Formula, Space group, System, lab value, Theory, ΔHf [eV/atom]
CdAl₂SiAs₄, I-42m, -, -, r2SCAN+rVV10, -0.4
CuScZrSe₄, Imma, -, -, PBE, -1.2
Sr₂YTaO₆, R-3, -, -, r2SCANh, -3.5
La₂SbO₂, Cmce, -, -, PBE, -2.7
Cs₂V₂HF₅, Amm2, -, -, HSE06, -2.6
Hf4WN4, P4/nmm, no spin, -, r²SCAN, -1.7
Y₃Fe₅O₁₂, C2, -, "Y3Fe5O12 (cubic garnet, Ia-3d): formation enthalpy = -4980 kJ/mol (powder, 298 K, oxide melt drop solution calorimetry)", r2SCAN+U, -2.4
Rb2Pt, Fm-3m, -, -, r2SCAN+rVV10, 0.0
KOH·5H₂O, Cmm2, -, -, r2SCAN+rVV10, -1.1
ZrO₂, C2/m, -, "ZrO2 (monoclinic, P21/c): formation enthalpy = -1094.8 kJ/mol, or -3.7824 eV/atom (298 K)", r²SCAN, -3.7
LaNiH₄, Cmcm, -, -, r²SCAN, -0.5
Ni₂SeBr₂, P-3m1, -, -, r2SCAN+rVV10, -0.5